At the vdW-DF-cx level, Ruddlesden–Popper NiK₂F₄ (biaxially strained by +2.4% in the (001) plane) shows a largest spin moment on one atom of 1.688 μB. Experimentally, unstrained NiK2F4 (NiK2F4 type, I4/mmm) has an ordered moment of 2 μB (for Ni).
At the PBE level, SnSiGe₂ in Pmm2, no. 25 (remark: without LO-TO splitting) shows a highest zone-center phonon frequency of 338 cm⁻¹.
At the GLLB-SC level, ZnCaSeTe in P3m1, no. 156 shows a computed band gap of 2.51 eV.
According to r2SCAN, Co2NiCu in R3m has a density of states within about 0.2 eV of the Fermi level of 0.789 states/eV per atom, a mean Fermi velocity of 3.628 10⁵ m/s, a spin polarisation near the Fermi level of -64.96 % and a largest spin moment on one atom of 1.852 μB.
According to PBEsol, Ru in Fm3̄m, no. 225 has a bulk modulus of 345 GPa. In experiments on Ru (hcp, P63/mmc), the bulk modulus is 320.8 GPa.
At the PBEsol level, intermetallic TiTa₂W₂Cr in C2/m, no. 12 shows a lattice constant a of 8.697 Å, a lattice constant b of 5.194 Å, a lattice constant c of 5.063 Å, a density of 14.42 g/cm³, a mean distance to the nearest neighbour of 2.671 Å and a β of the conventional cell of 123.3 °.
According to PBE0, Mg2Hg3S4Se in R3m has a computed smallest direct gap of 1.858 eV.
According to AM05, intermetallic FePtNi₂ in Pmmm, no. 47 (biaxially strained by -2.4% in the (001) plane) has a density of states within about 0.2 eV of the Fermi level of 0.973 states/eV per atom, a mean Fermi velocity of 2.882 10⁵ m/s, a spin polarisation near the Fermi level of -43.52 % and a largest spin moment on one atom of 2.762 μB.
According to MACE-MPA-0 (machine-learned potential), Cr₂MnB₂ (chromium manganese boride) in P4/mbm, no. 127 (remark: not the ground state) has a bulk modulus of 266 GPa.
According to r2SCAN, 8H-ZnS (biaxially strained by +1.2% in the (0001) plane) has a lattice constant a of 3.855 Å, a lattice constant c of 24.73 Å, a density of 4.067 g/cm³, a mean distance to the nearest neighbour of 2.337 Å, a shortest distance from Zn to its first shell of neighbours of 2.336 Å and a longest distance from Zn to its first shell of neighbours of 2.351 Å. When unstrained ZnS (8H, P63mc) is measured, a = 3.82, c = 24.96 Å. When unstrained ZnS (phase not stated) is measured, the density is 4.04 g/cm³.
At the BLYP level, HfWO₄ (hafnium tungsten oxide) in P4/mmm, no. 123 shows a bulk modulus of 249 GPa.
According to PBE, GaAlAs₂ (gallium aluminum arsenide) in Pmn2₁, no. 31 (in the GaAlP₂ lattice) has a shear modulus (Hill average) of 41.85 GPa, a Young's modulus (Hill average) of 111.1 GPa, a Poisson's ratio (Hill average) of 0.327, a longitudinal speed of sound in a polycrystal of 5.765 km/s and a transverse speed of sound in a polycrystal of 2.922 km/s.
According to PBEsol+D4, KNa₂LiO₂ (potassium sodium lithium oxide) in I4mm, no. 107 has a lowest optical phonon at the zone centre (negative if imaginary) of 50.58 cm⁻¹.
According to PET-MAD-S 1.6+D3(BJ) (machine-learned potential), InGa₂AlSe₄ (indium gallium aluminum selenide) in P3m1, no. 156 (biaxially strained by +1% in the (0001) plane) has an energy relative to the unstrained cell of 1.741 meV/atom and a mean in-plane stress, positive in tension of 1.075 GPa.
According to GW (G0W0@PBE), ZrTiO₄ (zirconium titanium oxide) in I4̄m2, no. 119 has a computed smallest direct gap of 4.157 eV. As measured, ZrTiO4 (alloy, Pbcn) has a band gap of 3.65 eV (diffuse reflectance at room temperature).
At the r2SCAN level, GaIn₆P₅As₂ in I4mm, no. 107 (remark: doubtful: the average over energy may be far from the value at the Fermi level itself, and can even change the other way) shows a density of states within about 0.4 eV of the Fermi level of 0.408 states/eV per atom.